EuB$_{2}$O$_{3}$F$_{2}$ in Pnc2 by r2SCAN+rVV10 => volume 9.5 Å³/atom
Eu$_{3}$SnI$_{2}$ in P-3m1 by r2SCAN+U, with Eu²⁺ and U = 5 eV => position of the lowest empty 4f level by r2SCAN+U 7.5 eV, position of the highest filled 4f level by r2SCAN+U -2.0 eV
Cr3V16O18F2 in P-1 by r2SCAN+U => largest atomic moment 3.14 μB, magnetisation 0.11 T
TiMnCo3SnSb in R3m by r2SCAN => largest atomic moment 3.66 μB, magnetisation 0.57 T, size of the spin polarisation at Fermi level 60 %, lead of parallel spins over the best other order 18 meV per magnetic atom
BaCu2S2 in C2/m by r2SCAN+rVV10 => density 4.33 g/cm³, energy above competing phases 70 meV/atom, cohesive energy 4.40 eV/atom
LuMoF$_{6}$ in P4/m by r2SCAN => largest atomic moment 1.71 μB, magnetisation 0.00 T, lead of parallel spins over the best other order -45 meV per magnetic atom
MgCrNb$_{2}$O$_{6}$ in R3 by r2SCAN => formation energy -2.54 eV/atom
Nb$_{2}$Ru in I4/mmm by r2SCAN => volume 16.5 Å³/atom
Dy$_{4}$Se$_{7}$ in P-4m2 by r2SCAN (remark: 4f moments left out) => net magnetic moment 0.00 μB/atom
Na$_{2}$SrNiF$_{6}$ in P2$_{1}$/c by r2SCAN => volume 13.6 Å³/atom
SrCu2O2 in I41/amd by r2SCAN => density 5.61 g/cm³, cohesive energy 4.58 eV/atom; vs measured: density 5.54 g/cm³ (single crystal, X-ray density, X-ray diffraction)
PrCoSi$_{3}$ in I4mm by PBE => bulk modulus 118 GPa
Nb(BO$_{3}$)(TeO$_{3}$) in P-1 by HSE06 => net magnetic moment 0.00 μB/atom
Mn2FeSbO6 in R3 by PBE => net magnetic moment 0.50 μB/atom; vs measured: Mn2FeSbO6 (ilmenite-type, Fe/Sb disordered, R-3): saturation moment per atom 0.435 μB (ceramic, 10 K, SQUID magnetometry)
AgBrCl in C2/m by r2SCAN+rVV10 => formation energy -0.43 eV/atom
K2ZrSe3 in Cmc21 by PBE => formation energy -1.37 eV/atom
simmonsite Na$_{2}$LiAlF$_{6}$ by the RPA on the volume (on PBEsol's orbitals) => volume by the RPA 10.47 Å³ per atom; vs measured: volume 10.63 Å³/atom (293 K, diffraction)
Li$_{2}$Zr$_{2}$CN$_{2}$ in R-3m by r2SCAN => volume 11.0 Å³/atom
Na2TeO3 in Cc by r2SCANh => net magnetic moment 0.00 μB/atom
Co2IBr5 in P41212 by a learned potential, harmonic, on a structure that the potential relaxed and DFT didn't => lowest optical phonon at Γ (negative if imaginary) by a learned potential 33 cm⁻¹, highest phonon at Γ without the LO shift by a learned potential 303 cm⁻¹, lowest phonon among the waves that double the cell (negative if imaginary) by a learned potential 20 cm⁻¹, most imaginary phonon (negative, or 0 if there is none) by a learned potential 0 cm⁻¹, top of the phonon spectrum by a learned potential 303 cm⁻¹, mean phonon frequency by a learned potential 162 cm⁻¹
LiCrO$_{2}$ in Cmc2$_{1}$, double counting: following, kelvin: 600 by PBEsol+DMFT at 600 K, paramagnetic => gap of the paramagnet by DMFT 2.7 eV, paramagnet's largest lasting local moment along one axis by DMFT 2.9 μB, largest instantaneous local moment along one axis by DMFT 3.04 μB
Rb$_{3}$WN$_{3}$ in C2/m by PBE => volume 23.5 Å³/atom
KOH·H$_{2}$O in Pmm2 by r2SCAN+rVV10 => formation energy -1.29 eV/atom; vs measured: KOH(H2O) (phase not stated): formation enthalpy -179.6 kcal/mol (298 K)
UMoB4 in Cmmm by PBE => volume 10.4 Å³/atom